Calculated properties

Task: estimate the r²SCAN result for Sr7Ru8O24 (strontium ruthenium oxide) [P4/mmm, tetragonal].
Answer: calculated density 6.27 g/cm³, energy above the convex hull of competing phases 20 meV/atom, energy of cohesion 5.31 eV/atom and total DOS at the Fermi energy 0.13 per eV per atom

Task: estimate the r2SCAN+rVV10 result for ScVMoO7 (scandium vanadium molybdenum oxide) [R3m, rhombohedral].
Answer: cell volume per atom 13.8 A^3/atom

Task: estimate the r²SCAN result for HfTi2O6 (hafnium titanium oxide) [R-3m, rhombohedral].
Answer: net magnetization 0.00 μ_B/atom

Task: estimate the r2SCAN+U+rVV10 result for CoF3O2Sn2 [P21/c, monoclinic].
Answer: calculated density 5.34 g/cm³ and energy above the convex hull of competing phases 48 meV/atom

Task: estimate the r²SCAN result for SrInAlO4 (strontium indium aluminum oxide) [Pnma, orthorhombic].
Answer: calculated lowest direct bandgap 3.22 eV

Q: What does r²SCAN give for HfLi2N8Sc4V2 [P3m1, trigonal] (remark: the magnetic order is undecided)?
A: The maximum local magnetic moment is 1.31 μB, the magnetisation μ0M is 0.00 T, the abs(P(EF)) is 0.00 % and the energy advantage of parallel spin alignment over the best alternative arrangement is -78 meV per magnetic atom.

Task: estimate the r²SCAN result for the (100) surface plane of Ta-Rh-Cu compound TaRhCu [Cmcm, orthorhombic].
Answer: surface energy σ 2.17 J m⁻²

Q: What does r2SCAN+U give for diarsenic pentoxide [C2/c, monoclinic]?
A: The calculated band gap Eg is 2.82 eV.

Q: What does r2SCAN+DMFT at 600 K with a fixed double counting, paramagnetic give for the Gd-Fe-Al compound GdFe5Al4 [Pmmm, orthorhombic] (double counting: fixed, bands: r2scan, kelvin: 600)?
A: The PM-state E_gap (DMFT) is 0.0 eV, the maximum persistent local moment μ_loc (one Cartesian component, paramagnetic DMFT) is 1.51 μB and the largest single-axis instantaneous local moment from dynamical mean-field theory is 2.11 μB.

Task: estimate the r²SCAN result for the Cs-Pt-Au compound Cs4PtAu2 [I-42d, tetragonal].
Answer: calculated density 6.34 g/cm³ and energy of cohesion 2.42 eV/atom

Task: estimate the r2SCAN+rVV10 result for the Sc-Sn-Bi compound ScSn2Bi3 [Cm, monoclinic].
Answer: ΔEf -0.21 eV/atom

Task: estimate the r²SCAN result for zirconium oxide [C2/c, monoclinic] (non-spin-polarized).
Answer: cell volume per atom 15.6 A^3/atom
Experiment gives ZrO2 (P21/c) a volume of 11.70 Å³/atom (diffraction).

Q: What does r2SCAN+rVV10 give for the (120) surface plane of clinoenstatite (magnesium metasilicate)?
A: The surface energy σ is 1.54 J m⁻².

Q: What does r2SCAN+rVV10 give for Sn3Se5 [C2/m]?
A: The ΔEf is -0.44 eV/atom.

Task: estimate the r2SCAN+rVV10 result for HfSn2O6 (hafnium tin oxide) [P21/c, monoclinic].
Answer: calculated density 7.94 g/cm³, energy above the convex hull of competing phases 27 meV/atom and energy of cohesion 5.98 eV/atom

Task: estimate the PBEsol result for ZrSnGe (zirconium tin germanide) [C2/m, monoclinic].
Answer: net magnetization 0.00 μ_B/atom

Q: What does r²SCAN give for Ru2WO6 [P2/c]?
A: The ΔEf is -1.58 eV/atom.

Q: What does r²SCAN give for the (211) surface of Fe4CoSiB2 [I4/mcm]?
A: The surface energy σ is 2.35 J m⁻².

Q: What does r²SCAN give for Ca4AgO5 (calcium silver oxide) [C2/m, monoclinic]?
A: The calculated band gap Eg is 0.70 eV.

Task: estimate the r2SCAN+rVV10 result for HNO3Si2 [P21, monoclinic].
Answer: K0 28 GPa

Q: What does r²SCAN give for TiTa3N6 (titanium tantalum nitride) [Cmm2, orthorhombic]?
A: The net magnetization is 0.00 μ_B/atom.

Task: estimate the r²SCAN result for Au2RuO3 [P6/mmm].
Answer: calculated density 10.30 g/cm³, energy above the convex hull of competing phases 201 meV/atom, energy of cohesion 4.05 eV/atom and total DOS at the Fermi energy 0.55 per eV per atom

Q: What does r²SCAN give for the (100) surface plane of Mn6CoGe (manganese cobalt germanide) [Amm2, orthorhombic]?
A: The surface energy σ is 1.58 J m⁻².

Task: estimate the r2SCAN+rVV10 result for CoNi2P2S2Zn2 [P3m1, trigonal].
Answer: calculated density 5.11 g/cm³, energy above the convex hull of competing phases 152 meV/atom, energy of cohesion 4.07 eV/atom and total DOS at the Fermi energy 0.35 per eV per atom